Computed values

| compound | space group | system | theory | remark | result | expt. |
|---|---|---|---|---|---|---|
| Ir(111)-supported Pt3Ga with an applied strain of −2% at 285 °C | - | - | VASP (RPBE) | - | d-band centre -2.43 eV; lowest exchange energy with the second layer 0.53 eV; CO adsorption energy -1.09 eV; M-CO stretch of atop CO 493 cm⁻¹ | - |
| rhombohedral NaN3 | - | - | r2SCAN+rVV10 | - | formation energy -0.17 eV per atom | formation enthalpy = 22 kJ/mol (298 K) |
| Na4MoO5 | No. 2 | - | HSE06 | - | computed band gap 4.22 eV | - |
| impurity atom of selenium in the Al28Ga20N48 lattice | - | - | Our DFT code (r2SCAN, Freysoldt) | - | (+/−) depth -0.543 eV; correlation energy U 1.18 eV; optical ionisation energy 0.0799 eV | - |
| Ti2MoSn | No. 123 | - | r²SCAN | - | volume 17.2 Å³ per atom | - |
| wurtzite LaN | P63mc | - | r²SCAN | - | magnetic moment 0.00 μB per atom | - |
| Cu2ZnSiS4 | No. 62 | - | r²SCAN | - | density 3.95 g/cm³; cohesive energy 3.87 eV/atom | Cu2ZnSiS4 (wurtz-stannite, Pmn21): density = 3.968 g/cm³ (300 K, X-ray) |
| Lu4In2Se7 | No. 38 | - | r2SCAN+rVV10 | - | formation energy -1.68 eV per atom | - |
| NV⁻ center in 3C-SiC with 0.53% ¹³C and 10% ²⁹Si under (0, 0, +1)% strain | - | - | VASP (HSE06) and PyCCE | - | contact coupling a of ¹³C at C1 54.1 MHz; nuclear memories per centre 0.970; Ramsey time T2* 1.56 µs | - |
| CaIrP | No. 62 | - | r²SCAN | - | formation energy -0.93 eV per atom | - |
| Ruddlesden-Popper Cs2CdCl4 | - | S_Cl center | r2SCAN, against HSE06's band edges | - | defect's donor level, below the conduction-band bottom 2.82 eV; defect's acceptor level, above the valence-band top 2.43 eV; defect's deepest level, from the nearer band edge 2.10 eV | - |
| AgZn2AlSe4 | No. 121 | - | r2SCAN+rVV10 | - | density 5.17 g/cm³; energy above competing phases 10 meV/atom; cohesive energy 3.40 eV/atom | - |
| Cd MOF-74 with Mg on 2 of six sites and N on its rings | - | - | r2SCAN-D4 | - | binding of PH3 80.7 kJ/mol; binding of CO2 55.9 kJ/mol; largest sphere that passes 10 Å | - |
| sodium-doped Cu2O with a dopant concentration of 10^16 cm⁻³, grown at 1100 °C and anion share 1 | - | - | VASP (PBEsol with hybrid band edges) | - | acceptor level 0.145 eV | - |
| Ga-doped Si (10^19.42 cm⁻³) grown at 1200 °C | - | - | Our DFT code (r2SCAN) | - | log10 of the holes per cm³ 19.42; log10 of the solubility per cm³ 20.51; supersaturation -0.496 eV | - |
| 10-micron film of 2H BP doped to a level of 7 x 10^15 per cm³ | - | - | PBEsol | - | energy above the binaries 7.2 meV per atom | - |
| CsLa2Au2Si4 | P-6m2 | no spin | PBE | - | formation energy -0.53 eV per atom | - |
| PbInBr3 | No. 63 | - | r2SCAN+rVV10 | - | formation energy -0.91 eV per atom | - |
| 1T-ZrTe2 | No. 164 | - | r2SCAN+D4 | - | formation energy -1.06 eV per atom | formation enthalpy = -294.1 kJ/mol, or -1.016 eV/atom (powder, 298.15 K, fluorine combustion calorimetry) |
| HfO2: polar orthorhombic HfO2 with 1 Sr and 2 H added, and 1 Hf and 1 O removed, in charge state +1, structure 4bd2af | - | - | r²SCAN | - | energy from the start -0.40 eV | - |
| LiPt2Sn | No. 225 | - | PBE | - | magnetic moment 0.00 μB per atom | - |
| Zn(bipyridine)[Pt(CN)4] at −0.4% strain | - | - | Our DFT code (rVV10) | - | binding of SO2 67.9 kJ/mol; binding of N2O 32.7 kJ/mol; density 1.34 g/cm³; largest sphere that passes 4.1 Å | - |
| Pd on Rh(100), at 400 K and 0.02 ML/s | - | - | PBE hop and exchange barriers with kinetic Monte Carlo | - | atoms swapped into the seed 0.0 % | - |
| Tl2Re3Se6 | C2/c | - | r²SCAN | - | volume 24.6 Å³ per atom | volume = 23.44 Å³/atom (diffraction) |
| tetragonal Mo2B | - | - | PBE | - | formation energy -0.32 eV per atom | formation enthalpy = -25.5 kcal/mol (298 K) |
| Ba4CuTa3O12 | No. 8 | - | r²SCAN | - | volume 14.4 Å³ per atom | - |
| Eu2TeF2 | No. 139 | - | r²SCAN | - | density 7.05 g/cm³; energy above competing phases 3 meV/atom; cohesive energy 4.92 eV/atom | - |
| AlSb-based alloy (AlAs fraction: 33%, dopant: Zn, doping level: 10^18.2/cm³, growth temp.: 750 °C, anion share: 0.5) | - | - | VASP (PBEsol with hybrid band edges) | - | log10 of the holes per cm³ 17.99; acceptor level 0.0537 eV; supersaturation -0.449 eV | - |
| Pt/Pd/Ir(111), 150 °C | - | - | RPBE | - | lowest exchange energy with the second layer 0.04 eV | - |
| Ra2ScRh3 | Immm | (001) surface | r²SCAN | - | surface energy 0.15 J/m² | - |
| NbC on nitride planes Al·Al·Al·Ga·Al·Al·Ga·Al·Al·Ga·Al on GaN at −0.5% strain | - | - | Our DFT code (PBE) | planes in order from the GaN | sheet density 2.39 10¹²/cm²; mean barrier height 1.69 eV; least buckling of a nitride plane 0.59 Å; depth of the electron gas 15.6 Å; subband splitting 0.336 eV | - |
| Pb3Ta4O13 | No. 160 | - | r²SCAN | - | volume 14.8 Å³ per atom | - |